Computed values

- LuLaTe6, neutral Te monovacancy (next to 4 La and 1 Lu) in a sheet, supercell size: 32 atoms: PBE thickness d from the bottommost to the topmost atom 9.339 Å, average outward relaxation of the first-neighbor shell around the defect 0.124 Å, greatest distance moved by any host atom 0.247 Å
- 3R-MoTe2, 2D form, 3 layers thick: HSE06@PBE calculated Eg (direct) 1.473 eV [observed: bulk MoTe2 (P63/mmc): smallest direct gap 1.06 eV (spectroscopic ellipsometry)]
- rhombohedral ordered Sn0.2Si0.8C (space group R3m, rhombohedral): HSE06 calculated largest spacing between adjacent energy levels near the Fermi level 1.562 eV, calculated ε(lowest unoccupied) − ε(highest occupied) 1.562 eV
- orthorhombic Hf3CN2(0 0 1) surface (space group Immm, orthorhombic), 19.3 Å thick film: r²SCAN density of states within about 0.2 eV of the Fermi energy 0.309 states/eV per atom
- monoclinic TiSnSSe3 (space group Cm, monoclinic), 2D form, layer number N = 1: optB86b-vdW work function 5.83 eV
- CoIr2Si6 (space group P-3m1), As substituting for Si (next to 4 Ir and 6 Si), 1 in 24: PBE energy of substitution 0.76 eV
- chalcopyrite ZnSnP2(1 1 0) surface, 4.0 Å thick film: PBE CBM depth below vacuum 4.10 eV [observed: ZnSnP2 (chalcopyrite, I-42d): electron affinity 4.25 eV]
- PtNiSi2 (space group Pmn21): RPBE calculated band gap Eg 0.00 eV
- rock-salt TiC (space group Fm-3m), B substituting for C, 1 in 16: PBEsol cell parameter a 4.310 Å, avg. dopant–NN distance (6 neighbors) 2.196 Å, volumetric strain based on volume per atom 0.707 %
- Co2GeSi (space group P21), (001) surface, 9.0 Å film: PBE (remark: doubtful: it includes the strain energy of another functional's geometry) surface energy 1.77 J/m2
- monoclinic ordered Ge0.5Si4.5C (space group Pm, monoclinic): PBEsol density of states within about 0.4 eV of the Fermi energy 0.103 states/eV per atom
- monoclinic PbZnS2(0 1 0) surface (space group Cm, monoclinic), 3.8 Å thick film: PBE0@PBE (remark: doubtful: the cells may differ in a second way, such as a distortion that only some of them made, so their differences needn't come from the stated change) calculated band gap Eg 4.24 eV
- tetragonal ordered Sc0.5In0.5N (space group P4/mmm, tetragonal), C dopant on a N site (next to 2 In and 4 Sc), sublattice concentration 1/16: LDA calculated ε(lowest unoccupied) − ε(highest occupied) 0.000 eV
- tetragonal LiCa (space group P4/mmm, tetragonal): r²SCAN (remark: doubtful: it includes the strain energy of another functional's geometry) ΔE_mix vs. Fm-3m Ca and Fm-3m Li 1.966 meV per atom
- Al3PAs2 (space group P3m1), (11-20) surface, 6.0 Å film: HSEsol calculated Eg (direct) 1.058 eV
- monoclinic Sn2GeSe6 (space group C2/m, monoclinic), 2D form, 2 layers thick: LDA CBM depth below vacuum 5.60 eV
- Ruddlesden–Popper Sr3Ti2O7, Ca dopant on a Sr site (12-fold site), sublattice concentration 1/12: RPBE (remark: doubtful: it includes the strain energy of another functional's geometry) energy of substitution 0.24 eV
- Ta2Nb4AsP5 (space group Cm), neutral P vacancy (site 2 of 5), 36-atom cell: r²SCAN average outward relaxation of the first-neighbor shell around the defect 0.019 Å, greatest distance moved by any host atom 0.056 Å
- monoclinic Pd2Au3(1 0 0) surface (space group C2/m, monoclinic), 8.1 Å thick film: PET-OMat-S (machine-learned potential) surface energy 1.23 J/m2
- monoclinic SiO2 (space group C2, monoclinic), neutral O monovacancy (site 5 of 5), 24-atom simulation cell, O-rich chemical potentials: PBE (remark: doubtful) defect formation energy 5.14 eV
- orthorhombic V6O7F5 (space group Amm2, orthorhombic), neutral C interstitial defect, supercell size: 36 atoms: PBE density of states within about 0.4 eV of the Fermi energy 0.469 states/eV per atom, degree of spin polarisation around EF 97.86 %, total magnetization of the cell 20 μ_B, maximum local spin moment 2.018 μ_B
- chalcopyrite CuInS2(1 1 0) surface (space group I-42d, tetragonal), 9.9 Å thick film: PET-OMat-S (machine-learned potential) surface energy 0.40 J/m2
- trigonal ordered MoS1.25Se0.75 (space group P3m1, trigonal), Fe dopant on a Mo site (site 3 of 4), dopant: Fe, 25%: rSCAN (remark: doubtful: the moment doesn't fit the electron count, so bands are partly filled on this k-mesh) calculated ε(lowest unoccupied) − ε(highest occupied) 0.000 eV
- trigonal B6P5N (space group P31m, trigonal): PBEsol calculated band gap Eg 0.79 eV